Compound  Symmetry  Case  experimental value  Functional  Remark  Result
Ti2SrBaO6  Fm-3m, No. 225  -3% uniaxial strain along [001]  -  DFT-PBE  -  average volume per atom 12.5 Å³ per atom
SiGe5N8  Pm, No. 6  -  -  DFT-PBEsol  -  average volume per atom 12.0 Å³ per atom
TlBr  -  two-dimensional crystal, +0.8% biaxial strain in its plane  -  DFT-PBE  without LO-TO splitting  highest Γ-point phonon frequency 108 cm⁻¹
face-centered cubic Ir  -  -  C44 = 256 GPa (fcc, 298 K), Poisson's ratio = 0.26, longitudinal speed of sound = 5380 m/s (fcc, 293 K), transverse speed of sound = 3050 m/s, or 3.05 km/s (fcc), Debye temperature = 420 K (low-temperature value)  DFT-PBEsol  -  elastic stiffness coefficient c44 283.7 GPa; Voigt-Reuss-Hill Poisson ratio ν_VRH 0.241; longitudinal acoustic velocity (polycrystalline average) 5.593 km/s; S-wave velocity of the polycrystalline material 3.268 km/s; Debye temperature from elastic constants 447.2 K
ReNBr  P-6m2, No. 187  -  -  MACE-MPA-0 (machine-learned potential)  doubtful: it includes the strain energy of another functional's geometry  heat of formation 0.76 eV atom⁻¹
PbGeSe2  P-6m2, No. 187  on the lattice of CdGeSe2  -  rVV10  -  average nearest-neighbor distance ⟨dNN⟩ 2.726 Å; mean distance between the lead site and the 4 closest atoms 2.883 Å
HgTm  Pm-3m, No. 221  -  -  RPBE  -  total magnetic moment per atom 0.79 μ_B/atom
RuFe2Pd  P4/mmm  -  -  DFT-PBE  doubtful  DOS within ~0.4 eV of EF 1.232 states/eV per atom; largest on-site spin moment 2.873 μ_B
Sn2Te3Se  R-3m, No. 166  -  -  DFT-PBEsol  -  average volume per atom 30.0 Å³ per atom
HfWTi2O8  Pm  +1% biaxial strain in the (001) plane, other dimensions held  -  DFT-PBEsol  doubtful  DOS within ~0.4 eV of EF 0.434 states/eV per atom
MnFeSr2O6  Fm-3m, No. 225  -  -  PET-OMat-S (machine-learned potential)  -  average volume per atom 11.9 Å³ per atom
HfZrO4  P21/m, No. 11  at 6 GPa  -  DFT-r2SCAN  -  a 6.238 Å; cell length b 3.557 Å; c-axis lattice parameter 6.238 Å; volumetric mass density 8.550 g/cc; average nearest-neighbor distance ⟨dNN⟩ 2.059 Å
TiCl3  -  two-dimensional crystal  -  DFT (LDA)  -  DOS within ~0.2 eV of EF 0.782 states/eV per atom; DOS spin polarization near EF 99.04 %; largest on-site spin moment 0.754 μ_B
hexagonal GaN  -  +0.8% biaxial strain in the (10-10) plane  -  PET-OMAD-S+D3(BJ) (machine-learned potential)  -  lowest optical phonon frequency at Γ (imaginary shown as negative) 130.9 cm⁻¹
MoHfCN  I-4m2  -  -  DFT (LDA)  doubtful: it includes the strain energy of another functional's geometry  heat of formation -0.92 eV atom⁻¹
HgNi2As2O8  Fddd  -  -  PBE+U  -  a 6.744 Å; cell length b 12.72 Å; c-axis lattice parameter 16.20 Å
InSc2YN4  Pmm2, No. 25  -  -  DFT-PBEsol  -  a 3.270 Å; cell length b 4.628 Å; c-axis lattice parameter 6.525 Å; volumetric mass density 5.880 g/cc; average nearest-neighbor distance ⟨dNN⟩ 2.260 Å; shortest Y–neighbor distance in the first coordination shell 2.318 Å
Al3YN4  P3m1, No. 156  on the lattice of InAl3N4  -  DFT-PBE  -  total (electronic + ionic) dielectric constant 10.7
GaAlN2  P3m1  -  -  DFT-r2SCAN  -  average electron effective mass 0.24 m₀
Al5GaN3As3  P3m1, No. 156  -  -  MACE-MPA-0 (machine-learned potential)  -  B0 106 GPa
SnSi3Ge4  R3m, No. 160  -1.2% biaxial strain in the (10-10) plane  -  SevenNet-0 (machine-learned potential)  -  strain-induced change in total energy 1.951 meV atom⁻¹; mean biaxial stress (tension positive) -1.121 GPa
PbRbI2Br  P4/mmm, No. 123  at 3 GPa  -  PET-OMAD-S (machine-learned potential)  -  lowest optical phonon frequency at Γ (imaginary shown as negative) -34.07 cm⁻¹
FeNi  R-3m, No. 166  -  FeNi (P4/mmm): volume = 11.49 Å³/atom (diffraction)  DFT-PBE  -  average volume per atom 11.3 Å³ per atom
paraelectric TaLiO3  -  at 4 GPa  TaLiO3 (R3c) at ambient pressure: band gap = 4.7 eV  HSE06@PBE  -  theoretical band-gap energy 5.22 eV